DFT results

## alpha-TiNI (Pmmn)
PBE+D3(BJ) results
V/N: 20.4 Å³ per atom
observed: volume 20.68 Å³/atom (diffraction)

## KRbSeBr₃Cl₃ (#160)
revPBE+D3 results
remark: doubtful: it includes the strain energy of another functional's geometry
E_f: -1.32 eV per atom

## In₃Al₃Y₂N₈ (#166)
PW91 results
V/N: 11.9 Å³ per atom

## MoSTe (#8)
DFT-LDA results
remark: doubtful: it includes the strain energy of another functional's geometry
E_f: -0.66 eV per atom

## TaW2Mo2C5 (P3m1)
GGA-PBEsol results
bulk modulus B0: 371 GPa

## orthorhombic CrVO4 (Cmcm), (110) surface, 4.6 Å film
GGA-PBEsol results
magnetic moment per atom: 0.50 μB/atom

## FeSc₃Y₃P₂ (#38)
r²SCAN results
ρ: 4.533 g/cm3
mean nearest-neighbour (NN) spacing: 2.764 Å
unit-cell parameter a: 3.957 Å
b: 12.85 Å
lattice constant c: 7.483 Å
mean separation ⟨d⟩ between phosphorus and its 9 closest neighbors: 2.960 Å

## tetragonal Fe₂As(100) (#129), 3.7 Å film
r²SCAN+rVV10 results
remark: doubtful: it includes the strain energy of another functional's geometry
surface energy per unit area: 1.24 J/m²

## ZrHfSi₂ (#14)
PET-OMat-S (machine-learned potential) results
E_f: -0.88 eV per atom

## ReMoS₃Te (#156), Sb-for-Te substitution, 1 in 4
PBE+D3(BJ) results
average DOS within approximately ±0.4 eV of the Fermi level: 0.275 states/eV per atom

## CuLi₃ (#221)
GGA-PBEsol results
ρ: 2.378 g/cm3
mean nearest-neighbour (NN) spacing: 2.752 Å
unit-cell parameter a: 3.891 Å
mean separation ⟨d⟩ between lithium and its 12 closest neighbors: 2.752 Å
mean separation ⟨d⟩ between copper and its 12 closest neighbors: 2.752 Å

## ReTiSi(101̄0) (#189), 7.9 Å film
GGA-PBE results
work function: 4.52 eV

## Pt(001), 9.9 Å film
WC results
remark: doubtful: it includes the strain energy of another functional's geometry
surface energy per unit area: 2.23 J/m²
observed: Pt (Fm-3m): mean surface energy 2.28 J/m² (solid at melting point)

## HfSeTe, Cl substituting for Te in a sheet, 25% Cl
MS2 results
remark: doubtful
work function: 4.53 eV

## VTiSi₄(110) (#22), 8.1 Å film
MACE-MPA-0 (machine-learned potential) results
surface energy per unit area: 2.27 J/m²

## scheelite-type CrYO₄, Ca-for-Y substitution, 1 in 4
GGA-PBE results
unit-cell parameter a: 5.046 Å
lattice constant c: 11.41 Å
average bond length at the dopant site (8 nearest neighbors): 2.453 Å
ΔV/V (per-atom volumes): 1.034 %

## SnGeTeSe (#8)
r²SCAN results
E_f: -0.20 eV per atom

## Al₂Sc₃N₅(001) (#71), 7.6 Å film
GGA-PBEsol results
valence band maximum below the vacuum level: 3.17 eV

## SiS₂, two-dimensional structure
HSE06@PBE results
valence band maximum below the vacuum level: 6.19 eV

## Al₇AsSb₆ (#160), neutral Al vacancy (site 2 of 7), 42-atom cell
r²SCAN results
mean outward NN displacement Δr around the defect: 0.076 Å
maximum host-atom displacement Δr_max: 0.336 Å

## AlIn₂Sc₃N₆(100) (#12), 9.5 Å film
GGA-PBEsol results
E_vac − E_CBM: 3.63 eV

## Bi₂SSe₂ (#166), two-dimensional structure, 1 layer
DFT-LDA results
calculated smallest direct gap: 1.186 eV

## TaNbC2 (P-6m2), (11-20) surface, 3.7 Å film
r²SCAN results
mean nearest-neighbour (NN) spacing: 2.053 Å
z_max − z_min of the slab's atomic positions: 2.892 Å
smallest interatomic separation: 2.001 Å

## WTi(010) (#65), 6.8 Å film
PBE+rVV10L results
work function: 4.78 eV